First-principles data

r2SCAN meta-GGA predicts that BaMgAsH in #156 has a mean atomic volume of 22.5 Å^3/atom. r2SCAN meta-GGA gives MgInZr8Cu2 in #139 a mean atomic volume of 21.0 Å^3/atom. HSE06 hybrid DFT gives orthorhombic tridymite (silicon(IV) oxide) in #20 (+0.5% (001) biaxial strain) a mean atomic volume of 15.7 Å^3/atom. In experiments on unstrained SiO2 (C2221), the volume is 15.08 Å³/atom (diffraction). TM predicts that Cd4ZnGa in #123 has a mean atomic volume of 19.2 Å^3/atom. rVV10 predicts that Pt3S2Se2Te2 in #156 has a mean atomic volume of 22.2 Å^3/atom. GGA-PBEsol gives LaAu5 in #216 a mean atomic volume of 19.7 Å^3/atom. HSE06 hybrid DFT gives TiCrN in #129 a mean atomic volume of 10.1 Å^3/atom. rVV10 gives NbReMo2Se8 in #25 a mean atomic volume of 21.4 Å^3/atom. GFN1-xTB (tight binding) predicts that 3R-MoSSe in #160 (remark: doubtful: it relaxed to a cell whose proportions differ from the given one's by over 8%) has a mean atomic volume of 18.8 Å^3/atom. GGA-PBEsol gives purple plague (gold dialuminide) in #225 a mean atomic volume of 18.1 Å^3/atom. In experiments on AuAl2 (Fm-3m), the volume is 18.00 Å³/atom (diffraction). r²SCAN+D3(BJ) predicts that zinc-blende ZnO has a mean atomic volume of 11.8 Å^3/atom. Measurements on ZnO (P63mc) find a volume of 11.90 Å³/atom (293 K, diffraction). r²SCAN+D3(BJ)-ATM gives Cd3BeS2Se2 in #160 a mean atomic volume of 23.8 Å^3/atom.